First-principles data

DFT (PBEsol) run on NaCaPbNbO6 (space group F-43m) finished: volume = 13 Å³/atom
vdW-DF-cx run on C14H10Cl4FeO2S7 (space group P-1) finished: volume = 14 Å³/atom [measured: volume 14.71 Å³/atom (296 K, diffraction)]
DFT (PBEsol) run on MgInSnSb (space group P4mm), +0.75% uniaxial deformation along [001] finished: volume = 25 Å³/atom
r²SCAN+D3(BJ) run on Ti3VC2P2 (space group P-3m1), +3.6% uniaxial deformation along [0001] finished: volume = 12 Å³/atom
EAM (force field) run on B11 TiAg (space group P4/nmm) finished: volume = 18 Å³/atom [measured: TiAg (P4/mmm): volume 17.17 Å³/atom (diffraction)]
r²SCAN+D3(BJ) run on SiTe (space group C2), -0.5% uniaxial deformation along [100] finished: volume = 31 Å³/atom
HSE06+D3 run on AuCl3 (space group P21/c) finished: volume = 28 Å³/atom [measured: volume 26.81 Å³/atom (diffraction)]
DFT-LDA run on HgBiAsSe (space group R3m) finished: volume = 32 Å³/atom